Calculated properties

Task: estimate the DFT-PBEsol result for CePbCuO4 in I4mm.
Answer: DOS within ~0.2 eV of EF 0.119 states/eV per atom

Task: estimate the DFT-PBE result for Sn2GeSi in C2/m (+4.5% biaxial strain in the (100) plane, other dimensions held).
Answer: computed band gap Eg 0.00 eV

Task: estimate the DFT-PBE result for a nanosheet of ordered W0.25Mo0.75S3 (remark: doubtful: it includes the strain energy of another functional's geometry).
Answer: ΔEf -0.15 eV per atom

Task: estimate the DFT (LDA) result for ordered Ba0.5Sr0.5ZrO3 in Fm-3m, no. 225 (-0.8% biaxial strain in the (001) plane).
Answer: strain energy 2.447 meV/atom and average in-plane normal stress (+ tensile, − compressive) -3.404 GPa

Q: What does DFT-PBEsol give for Si2GeO6 in C2?
A: The a is 8.665 Å, the b-axis lattice constant is 4.932 Å, the lattice parameter c is 5.511 Å, the mass density is 3.170 g/cc, the avg. NN distance rNN is 1.639 Å and the ∠(a, c) of the conventional cell is 90.66 °.

Task: estimate the DFT-PBEsol result for TaCuS3 in Pnma, no. 62 (+1% biaxial strain in the (001) plane).
Answer: CBM effective mass 0.92 mₑ

Q: What does PET-MAD-S 1.6 (machine-learned potential) give for MoHfN2 in P-3m1, no. 164 (+2% biaxial strain in the (11-20) plane, other dimensions held)?
A: The strain energy is 19.54 meV/atom and the average in-plane normal stress (+ tensile, − compressive) is 13.76 GPa.

Task: estimate the DFT-PBE result for NiCoFe in I4mm, no. 107 (at 8 GPa).
Answer: volume 10.8 Å3/atom

Task: estimate the DFT-PBE result for Sn4Co6SmNa in Imm2, no. 44.
Answer: a 8.095 Å, b-axis lattice constant 9.542 Å and lattice parameter c 5.530 Å

Task: estimate the HSE06@PBE result for ordered Ge0.5Si0.5O2 in I41md, no. 109.
Answer: computed smallest direct gap 4.488 eV

Task: estimate the DFT-PBEsol result for ordered PtS1.25Se0.75 in Cm, no. 8 (on the lattice of Sn4S5Se3).
Answer: computed band gap Eg 0.90 eV

Q: What does DFT-PBEsol give for Mn3CuAu2Sn2 in Amm2 (+2% uniaxial strain along [100])?
A: The DOS within ~0.2 eV of EF is 0.793 states/eV per atom, the spin polarisation near the Fermi level is -43.03 % and the maximum local spin moment is 3.317 μ_B.

Q: What does DFT-PBEsol give for NiSi2 (nickel disilicide) in P-3m1, no. 164 (remark: doubtful)?
A: The ⟨vF⟩ is 9.732 10⁵ m/s.

Task: estimate the DFT-PBEsol result for TiC in P63/mmc (remark: doubtful: it includes the strain energy of another functional's geometry).
Answer: energy difference ΔE vs. the rock salt (B1) structure 303.3 meV/atom

Task: estimate the GW (G₀W₀@PBE) result for RbCdF3 in Pm-3m (-2.25% biaxial strain in the (110) plane).
Answer: computed smallest direct gap 7.455 eV

Task: estimate the DFT-PBE result for SnHf2O6 in P-3m1, no. 164.
Answer: computed band gap Eg 2.75 eV

Task: estimate the DFT-PBE result for bcc iron in Im-3m, no. 229.
Answer: volume 11.4 Å3/atom
In experiments on it, the volume is 11.76 Å³/atom (298 K, diffraction).

Q: What does DFT-PBEsol give for CSi7 in Pm, no. 6?
A: The DOS within ~0.2 eV of EF is 0.081 states/eV per atom.

Task: estimate the MACE-MPA-0 (machine-learned potential) result for B2 rhodium aluminide.
Answer: compression modulus 204 GPa

Task: estimate the DFT-PBE result for ordered Na0.5Li0.5BaAs in P-62m, no. 189 (-1.5% biaxial strain in the (10-10) plane).
Answer: CBM effective mass 0.20 mₑ

Task: estimate the MACE-MPA-0+D3(BJ) (machine-learned potential) result for NaLiTa2O6 in Fm-3m.
Answer: modulus of rigidity (Hill average) 101.9 GPa, E_Hill 260.3 GPa, elastic stiffness constant C11 429.1 GPa, elastic stiffness constant C12 77.14 GPa, elastic stiffness constant C44 69.56 GPa and Poisson's ratio (Voigt–Reuss–Hill average) 0.277

Q: What does DFT-PBEsol give for In3As2Sb in P3m1, no. 156?
A: The a is 4.399 Å, the lattice parameter c is 21.71 Å, the mass density is 5.621 g/cc, the avg. NN distance rNN is 2.679 Å, the shortest center-to-vertex distance in the As coordination polyhedron is 2.632 Å and the largest As–ligand distance in the first coordination shell is 2.673 Å.

Q: What does DFT-HSE06 give for LiCrS2 in C2/m (-0.8% biaxial strain in the (001) plane)?
A: The maximum local spin moment is 2.965 μ_B.
As measured, unstrained LiCrS2 (phase not stated) has an ordered moment of 2.26 μB (for Cr, 4.2 K).

Q: What does GW (G₀W₀@PBEsol) give for GeSi5 in P3m1, no. 156?
A: The computed smallest direct gap is 1.911 eV.

Task: estimate the LAK result for ordered KTa0.5Nb0.5O3 in Fm-3m, no. 225.
Answer: ΔEf -2.96 eV per atom

Task: estimate the PET-OMat-S (machine-learned potential) result for TaVP2 in P4/mmm (remark: not the ground state).
Answer: modulus of rigidity (Hill average) 57.68 GPa, E_Hill 155.2 GPa, elastic stiffness constant C11 232.3 GPa, elastic stiffness constant C12 192.6 GPa, elastic stiffness constant C13 70.67 GPa and elastic stiffness constant C33 372.1 GPa

Q: What does DFT-PBE give for ordered Ge1.5Si1.5N4 in Imm2, no. 44 (+3% biaxial strain in the (001) plane)?
A: The hole effective mass (harmonic mean over directions) is 0.735 mₑ.

Task: estimate the MACE-MPA-0 (machine-learned potential) result for Al6CoRh3Ru2 in Pmmm, no. 47 (remark: without LO-TO splitting).
Answer: highest-frequency Γ mode without LO–TO splitting 357 cm⁻¹

Task: estimate the DFT-HSE06 result for Cd2MnS3 in I-4m2, no. 119 (on the lattice of MnHg2S3).
Answer: magnetic moment 0.00 Bohr magnetons per atom

Task: estimate the MACE-MPA-0 (machine-learned potential) result for PtCo3GeSi3 in R3 (at 7.5 GPa).
Answer: volume 11.7 Å3/atom

Q: What does PBE+D3(BJ) give for CuGaS2 (copper gallium sulfide) in P4/mmm, no. 123 (-1.6% uniaxial strain along [001]) (remark: without LO-TO splitting)?
A: The highest-frequency Γ mode without LO–TO splitting is 358 cm⁻¹.
In the lab, unstrained CuGaS2 (chalcopyrite, I-42d) shows a highest zone-centre phonon of 372 cm⁻¹ (Raman spectroscopy).

Q: What does DFT-PBE give for Al6CuNi4Pt in Pm, no. 6 (+1.5% uniaxial strain along [010])?
A: The computed band gap Eg is 0.00 eV.